First-principles data

A sheet of MoSSe (-0.75% uniaxial strain in its plane, at right angles to a shortest lattice vector) was studied in PBEsol (remark: doubtful), where its ionization potential equals 6.0 eV.
Within PBE+D3(BJ), Nb2S2SeTe in P3m1 (P3m1 order with 27% unlike pairs) is found to have a formation energy of -0.9 eV/atom.
Within MACE-MPA-0 (machine-learned potential), SnBaGe$_{3}$O$_{9}$ in P$\bar{6}$c2 (+1.2% biaxial strain parallel to (10$\bar{1}$0)) is found to have an energy relative to the unstrained cell of 2.296 meV/atom and a mean in-plane stress, positive in tension of 1.923 GPa.
spinel Co$_{2}$CuS$_{4}$ (P = 5 GPa) was studied in PBEsol, where its volume equals 14 Å³/atom. In the lab, Co2CuS4 (Fd-3m) at ambient pressure shows a volume of 15.14 Å³/atom (diffraction).
AlRbF$_{4}$ in P4/mbm was studied in r²SCAN, where its lattice constant a equals 5.103 Å, its lattice constant c equals 6.290 Å, its density equals 3.821 g/cm³, its mean distance to the nearest neighbour equals 1.977 Å and its shortest distance from Al to another atom equals 1.766 Å. As measured, AlRbF4 (P4/mbm) has a = 5.138, c = 6.291 Å (diffraction).
SrPbHf2O6 in Pmm2 (-1.5% biaxial strain in the (001) plane) was studied in PBE, where its mean in-plane stress, positive in tension equals -4.186 GPa.
Within RPBE, W$_{3}$LiS$_{6}$ in P$\bar{3}$m1 (remark: doubtful: it includes the strain energy of another functional's geometry) is found to have a formation energy of -0.5 eV/atom.
rocksalt VN was studied in PBEsol, where its density of states within about 0.2 eV of the Fermi level equals 0.826 states/eV per atom and its mean Fermi velocity equals 4.515 10⁵ m/s.
TlCsCl$_{2}$ in P$\bar{3}$m1 was studied in PBE, where its elastic Debye temperature equals 116.2 K.
TiZrO$_{4}$ in I$\bar{4}$m2 (+1.5% biaxial strain parallel to (001)) was studied in PBE, where its lowest optical phonon at the zone centre (negative if imaginary) equals -217.9 cm⁻¹ and its mean electronic relative permittivity equals 5.628.
ZnCdIn4Se8 in C2 was studied in r²SCAN, where its density equals 5.298 g/cm³, its mean distance to the nearest neighbour equals 2.563 Å, its lattice constant a equals 8.246 Å, its lattice constant b equals 11.68 Å, its lattice constant c equals 8.255 Å and its β of the conventional cell equals 90.02 °.
InGa2AlSe6 in R3 (-1.6% biaxial strain in the (0001) plane) was studied in PBE (remark: doubtful), where its density of states within about 0.2 eV of the Fermi level equals 0.011 states/eV per atom.
Within LDA, delta-HfN is found to have an elastic constant C44 of 127.8 GPa, a Poisson's ratio (Hill average) of 0.259, a longitudinal speed of sound in a polycrystal of 6.165 km/s, a transverse speed of sound in a polycrystal of 3.517 km/s and an elastic Debye temperature of 521.0 K. When HfN (Fm-3m) is measured, the C44 is 150 GPa (rock salt), the Poisson's ratio is 0.25 (cubic) and the Debye temperature is 291 K (NaCl type, 298 K, diffraction, X-ray Debye-Waller factors).
Ru$_{3}$Sb$_{4}$ in C2/m was studied in PBEsol, where its lattice constant a equals 12.46 Å, its lattice constant b equals 4.102 Å, its lattice constant c equals 5.538 Å, its density equals 9.591 g/cm³, its mean distance to the nearest neighbour equals 2.631 Å and its β of the conventional cell equals 104.9 °.
MoZrO$_{5}$ in I4mm was studied in PBE, where its volume equals 20 Å³/atom.
Within PBEsol+D3(BJ), ZnCdTe$_{2}$ in P3m1 is found to have a formation energy of -0.2 eV/atom.
Within r²SCAN, ReW$_{3}$ in Immm (uniaxial [010] strain of -1.6%) is found to have a lattice constant a of 3.169 Å, a lattice constant b of 4.389 Å, a lattice constant c of 8.958 Å, a density of 19.66 g/cm³, a mean distance to the nearest neighbour of 2.707 Å and a shortest distance from W to its first shell of neighbours of 2.707 Å.
Co$_{6}$MgGe$_{6}$ in P6/mmm (+1% biaxial strain parallel to (10$\bar{1}$0)) was studied in r²SCAN, where its density of states within about 0.4 eV of the Fermi level equals 0.469 states/eV per atom, its energy relative to the unstrained cell equals 2.963 meV/atom and its mean in-plane stress, positive in tension equals 3.857 GPa.
Within TPSS, PdPt$_{3}$GeSi$_{3}$ in Pm (-1.5% biaxial strain parallel to (100)) is found to have a density of states within about 0.2 eV of the Fermi level of 0.246 states/eV per atom.
Within PBE, 2H-BaMnO3 in P63/mmc (spins ferromagnetic) is found to have a largest spin moment on one atom of 2.728 μB. Measurements on BaMnO3 (P63/mmc) find an ordered moment of 1.31 μB (for Mn, 1.7 K, neutron powder diffraction).
Within PBEsol, cubic AlLaO$_{3}$ (uniaxial [110] strain of -2%) (remark: doubtful) is found to have a hole mass (harmonic mean over directions) of 0.885 m_e.
TiZnO$_{3}$ in R$\bar{3}$ (lattice fixed to that of CdTiO$_{3}$) was studied in HSEsol, where its theoretical smallest direct gap equals 4.685 eV. In experiments on unstrained TiZnO3 (R-3), the band gap is 3.1 eV.
ZnGaInO$_{4}$ in R3m (+1.6% biaxial strain parallel to (0001)) was studied in PBE, where its volume equals 12 Å³/atom.
Within PBEsol, a two-dimensional structure of InSbTe$_{3}$ (biaxial strain ε$_{∥}$ = +3%) (remark: doubtful) is found to have a density of states within about 0.2 eV of the Fermi level of 0.094 states/eV per atom.
Within PBE, Al$_{4}$Cu$_{2}$CoIr in Cmm2 (uniaxial [010] strain of +1.5%) is found to have a longest distance from Co to its first shell of neighbours of 3.107 Å and a mean transverse strain of -0.324 %.
Within LDA, SnInNi in Cm is found to have a density of 8.644 g/cm³, a mean distance to the nearest neighbour of 2.613 Å, a lattice constant a of 14.26 Å, a lattice constant b of 4.277 Å, a lattice constant c of 6.090 Å and a β of the conventional cell of 115.0 °.
AlGa$_{3}$In$_{2}$As$_{6}$ in P3m1 (-0.5% biaxial strain parallel to (0001)) was studied in PBEsol, where its energy relative to the unstrained cell equals 0.584 meV/atom and its mean in-plane stress, positive in tension equals -0.694 GPa.
InGa$_{2}$N$_{3}$ in I4/mmm was studied in PBE, where its volume equals 11 Å³/atom.
MoTaSTe$_{3}$ in P3m1 (uniaxial [1$\bar{1}$00] strain of -2.4%) was studied in optB88-vdW, where its volume equals 25 Å³/atom.
A two-dimensional structure of ZrS$_{2}$ (biaxial strain ε$_{∥}$ = +1%) was studied in MACE-MPA-0 (machine-learned potential) (remark: without LO-TO splitting), where its highest zone-center phonon equals 306 cm-1.
SnIr$_{2}$Li in Fm$\bar{3}$m was studied in r²SCAN, where its theoretical band gap equals 0.0 eV.
MoW$_{2}$O$_{9}$ in Cmmm (P = 2.5 GPa) was studied in RPBE, where its volume equals 15 Å³/atom.